First-principles data

Calculations on monoclinic intermetallic NiIrPt₄Al₈ [P2/m, no. 10] with HSE06 yield a density of states within about 0.4 eV of the Fermi energy of 0.200 states/eV per atom.

Calculations on Ga5N3O3 [Pmm2] with r²SCAN yield a calculated energy band gap of 2.11 eV.

With HSE06+D3, we obtain for triclinic C₁₂H₁₂N₂Te₂ [P1̄, no. 2] (external pressure of 3 GPa) a volume of 9.8 A^3/atom. Measurements on C12H12N2Te2 (P-1) at ambient pressure find a volume of 11.63 Å³/atom (93 K, diffraction).

Calculations on Zr2PtRu3Si4 [P-4m2] with SCAN (remark: doubtful: it includes the strain energy of another functional's geometry) yield a ΔHf of -0.87 eV/atom.

Calculations on monoclinic Al2 Co4 Ge1 Si3 [Cm, no. 8] with r²SCAN yield a shortest center-to-vertex distance in the Ge coordination polyhedron of 2.286 Å and a maximum distance from Ge to its first-shell neighbors of 2.805 Å.

With r²SCAN, we obtain for tetragonal Ni₅LiP (nickel lithium phosphide) [P4/mmm, no. 123] (uniaxially strained by +1.5% along [110]) a magnetization M of 0.17 Bohr magnetons per atom.

With r²SCAN, we obtain for Zn2GeO4 [R-3] (-1% uniaxial strain along [0001]) a minimum optical phonon frequency ω_min at the Γ point (imaginary modes negative) of 65.05 1/cm.

Calculations on tetragonal intermetallic Rh₄CuZnGa₂ [P4/mmm, no. 123] with PET-MAD-S 1.6 (machine-learned potential) yield a volume of 13.2 A^3/atom.

Calculations on tetragonal intermetallic Mn₃Pt₄In [I4/mmm, no. 139] with MACE-MPA-0 (machine-learned potential) (remark: not the ground state) yield an elastic stiffness coefficient c44 of 91.71 GPa, a νH of 0.366, a polycrystalline P-wave velocity of 4.137 km/s, a transverse sound velocity vt of the polycrystalline aggregate of 1.903 km/s and a Debye temperature from elastic constants of 255.1 K.

With HSE06, we obtain for Co3Si [P63/mmc] (+3% uniaxial strain along [1-100], other dimensions held) a calculated energy band gap of 0.00 eV. As measured, unstrained Co3Si (phase not stated) has a band gap of 0 eV (metallic, no gap).

Calculations on tetragonal Mo₃B₂ (molybdenum boride) [P4/mbm, no. 127] with PBEsol yield a volume of 11.2 A^3/atom.

With LDA, we obtain for Zn8SeTe7 [Pmm2] a calculated Eg^dir of 0.836 eV.

With PBEsol, we obtain for FrRb2Ag3Sb2 [R-3m] a minimum optical phonon frequency ω_min at the Γ point (imaginary modes negative) of 34.58 1/cm.

With PBEsol, we obtain for L10 CoNi [P4/mmm, no. 123] (P4/mmm starting geometry) a density of states within about 0.2 eV of the Fermi energy of 1.113 states/eV per atom, a mean Fermi speed of 3.205 10⁵ m/s, a spin polarisation of the electronic states near the Fermi level of -73.08 % and a maximum site-projected spin moment of 1.657 Bohr magnetons. Measurements on CoNi (alloy, Fm-3m) find an ordered moment of 1.8 μB (for Co, neutron diffuse scattering).

With r²SCAN, we obtain for monoclinic Cu2 Hg1 S2 Se1 Si1 Te1 [Cm, no. 8] (uniaxially strained by +2% along [001]) a hole effective mass mh* harmonically averaged over directions of 0.753 m_0, a ΔE vs. the undeformed cell of 1.741 meV/atom and an applied uniaxial stress (σ > 0 for tension) of 1.253 GPa.

Calculations on trigonal P1 Sb2 Y3 [P3̄m1, no. 164] (under biaxial strain of +0.75% in the (0001) plane) with LDA yield a density of states within about 0.2 eV of the Fermi energy of 0.170 states/eV per atom.

Calculations on rhombohedral C1 F2 Sc2 [R3̄m, no. 166] (applied [112̄0]–[0001] shear of +0.75%) with LDA (remark: doubtful) yield a hole effective mass mh* harmonically averaged over directions of 1.022 m_0.

With LDA, we obtain for tetragonal intermetallic HfPd₂In [P4/mmm, no. 123] (under biaxial strain of +0.8% in the (001) plane) a density of states within about 0.2 eV of the Fermi energy of 0.526 states/eV per atom, a mean Fermi speed of 3.888 10⁵ m/s, a ΔE vs. the undeformed cell of 1.373 meV/atom and an average in-plane normal stress (+ tensile, − compressive) of 1.579 GPa.

Calculations on tetragonal Sc₅AlN₆ (scandium aluminum nitride) [P4/mmm, no. 123] with LDA yield a calculated energy band gap of 0.00 eV.

With HSE06, we obtain for monoclinic HfTi₃S₈ (hafnium titanium sulfide) [C2/m, no. 12] a calculated Eg^dir of 0.374 eV.

Calculations on Sn2SeTe [Pmn21] with r2SCAN+rVV10 yield a ρ of 6.173 g/cm³, an average nearest-neighbor distance of 2.848 Å, a unit cell dimension a of 4.268 Å, a unit cell dimension b of 11.84 Å and an average distance from the Sn site to its 3 nearest neighbors of 2.871 Å.

With LDA, we obtain for tetragonal RaCrS₂ (radium chromium sulfide) [P4/nmm, no. 129] (under biaxial strain of +1.5% in the (001) plane) a volume of 23.7 A^3/atom.

With SCAN, we obtain for tetragonal FrLiHgSe₂ (francium lithium mercury selenide) [I4̄m2, no. 119] a volume of 29.1 A^3/atom.

Calculations on cubic intermetallic TiGa₃ [Pm3̄m, no. 221] with MACE-MPA-0 (machine-learned potential) yield a polycrystalline P-wave velocity of 5.013 km/s, a transverse sound velocity vt of the polycrystalline aggregate of 2.652 km/s and a Debye temperature from elastic constants of 352.7 K.